First-principles data

| formula | symmetry | system | experiment | functional | remark | result |
|---|---|---|---|---|---|---|
| calcium magnesium silicide | Pnma, orthorhombic | +2.4% [001] uniaxial strain | - | PET-OMat-S+D3(BJ) (machine-learned potential) | - | E(ε) − E(0) 3.139 meV atom⁻¹; uniaxial normal stress (compression negative) 1.878 GPa |
| Ti5CN4 | R-3m, rhombohedral | (0001) plane strained biaxially by +2% | - | GGA-PBEsol | - | cell length a 3.047 Å; c-axis length 36.07 Å; mass per unit volume 5.281 g/cc; ⟨d_NN⟩ 2.124 Å; shortest N nearest-neighbour distance 2.120 Å; largest N–ligand distance in the first coordination shell 2.154 Å |
| Al2Cd | I4/mmm, tetragonal | - | - | r²SCAN | - | calculated band gap 0.00 eV |
| W5Mo2 | Fmmm, orthorhombic | +3.6% [010] uniaxial strain | - | EAM (force field) | - | average volume per atom 16.1 Å^3/atom |
| Ba2Mn3As2O2 | I-4m2, tetragonal | -2% [110] uniaxial strain | - | MACE-MPA-0 (machine-learned potential) | - | average volume per atom 20.9 Å^3/atom |
| Sn2SbS2I3 | Cmc21, orthorhombic | - | Sn2SbS2I3 (Cmcm): band gap 1.5 eV (photoconductivity) | HSE06@PBE | - | calculated direct band gap 1.280 eV |
| SrHf7 | Pmm2 | - | - | SevenNet-0 (machine-learned potential) | doubtful: it relaxed to a cell whose proportions differ from the given one's by over 8%; without LO-TO splitting | highest Γ-point phonon frequency 137 cm^-1 |
| Li6Hf2O7 | C2/c, monoclinic | - | - | HSE06@PBE | - | calculated band gap 5.94 eV |
| TaNb2AsO10 | Pm, monoclinic | at 16 GPa | - | GGA-PBEsol | - | average volume per atom 12.3 Å^3/atom |
| TiCo | Pm-3m | - | formation enthalpy -82.6 kJ/mol (298 K, direct synthesis calorimetry) | GGA-PBE | not the ground state | E_f -0.40 eV/atom |
| Cd | Im-3m | - | - | vdW-DF-cx | - | mean density of states in a window of roughly ±0.2 eV centred on E_F 0.397 states/eV per atom |
| Ta3VC4 | C2/m, monoclinic | C2/m-ordered | - | GGA-PBEsol | - | mass per unit volume 12.68 g/cc; ⟨d_NN⟩ 2.165 Å |
| TiSn3S4Te4 | C2/m | - | - | optB88-vdW | without LO-TO splitting | highest Γ-point phonon frequency 303 cm^-1 |
| yttrium orthoaluminate | Imma, orthorhombic | +0.75% [001] uniaxial strain | unstrained YAlO3 (P63/mmc): volume 12.34 Å³/atom (diffraction) | GGA-PBE | - | average volume per atom 10.4 Å^3/atom |
| CaCu3V4O12 | Im-3, cubic | - | - | WC | - | mean density of states in a window of roughly ±0.4 eV centred on E_F 0.363 states/eV per atom; largest single-site spin moment (m_max) 0.053 Bohr magnetons |
| InAlO3 | R32, rhombohedral | (11-20) plane strained biaxially by -1.5% | - | HSE06@PBE | - | calculated band gap 3.98 eV |
| Mo6PtAl | P-4m2, tetragonal | +3% [100] uniaxial strain, lateral dimensions fixed | - | SevenNet-0 (machine-learned potential) | - | E(ε) − E(0) 17.83 meV atom⁻¹; uniaxial normal stress (compression negative) 11.73 GPa |
| PbGe2SiO8 | P3m1 | - | - | AM05 | - | electron effective mass 0.38 m_0 |
| Ag2SeBr6 | Fm-3m, cubic | - | - | GGA-PBEsol | - | E_f -0.08 eV/atom |
| α-manganese(II) sulfide | Fm-3m, cubic | lattice parameters set to MnSe values | - | LDA | doubtful | mean density of states in a window of roughly ±0.2 eV centred on E_F 0.604 states/eV per atom |
| TiHfMoSi6 | P2, monoclinic | - | - | PET-MAD-S 1.6 (machine-learned potential) | - | E_f -0.44 eV/atom |
| VMoN2 | R-3m | - | - | MACE-MPA-0 (machine-learned potential) | - | isotropic shear modulus μ (Hill approximation) 90.25 GPa; E_Hill 241.9 GPa; single-crystal elastic constant C11 409.3 GPa; single-crystal elastic constant C12 197.8 GPa; single-crystal elastic constant C13 188.2 GPa; single-crystal elastic constant C33 323.9 GPa |
| NbVO5 | Pnma, orthorhombic | - | - | LDA | - | calculated band gap 1.83 eV |
| La2MnHfO6 | P4/mmm, tetragonal | at 3 GPa | - | PBE+U | - | mean density of states in a window of roughly ±0.2 eV centred on E_F 0.301 states/eV per atom; spin polarisation near the Fermi level 20.94 %; largest single-site spin moment (m_max) 4.237 Bohr magnetons |
| InAlN2 | R-3m | - | - | GGA-PBE | - | average volume per atom 10.7 Å^3/atom |
| rock-salt titanium nitride | - | - | - | LDA | - | mean density of states in a window of roughly ±0.2 eV centred on E_F 0.422 states/eV per atom; average electron speed at the Fermi level 7.051 10⁵ m/s |
| Si2CSn | Pmm2 | at 10 GPa | - | GGA-PBEsol | - | cell length a 3.115 Å; length of lattice vector b 3.868 Å; c-axis length 5.273 Å; mass per unit volume 4.884 g/cc; ⟨d_NN⟩ 2.048 Å; shortest Sn nearest-neighbour distance 2.175 Å |
| antifluorite magnesium plumbide | - | +2% [110] uniaxial strain | - | GGA-PBEsol | - | mean density of states in a window of roughly ±0.2 eV centred on E_F 0.106 states/eV per atom; E(ε) − E(0) 1.693 meV atom⁻¹; uniaxial normal stress (compression negative) 1.065 GPa |
| Li2ZrWO6 | R3, rhombohedral | - | - | PBEsol0 | - | calculated band gap 5.13 eV |
| LiCrS2 | P-3m1 | - | - | CHGNet 0.3.0 (machine-learned potential) | not the ground state | isotropic shear modulus μ (Hill approximation) 24.85 GPa; E_Hill 65.60 GPa; single-crystal elastic constant C11 107.9 GPa; single-crystal elastic constant C12 50.61 GPa; single-crystal elastic constant C13 37.06 GPa; single-crystal elastic constant C33 86.93 GPa |
| ordered W0.75Mo0.25Si2 | P2/m, monoclinic | - | - | r²SCAN | - | average volume per atom 13.4 Å^3/atom |
| YPd2Si2 | I4/mmm, tetragonal | - | - | LDA | - | average volume per atom 16.3 Å^3/atom |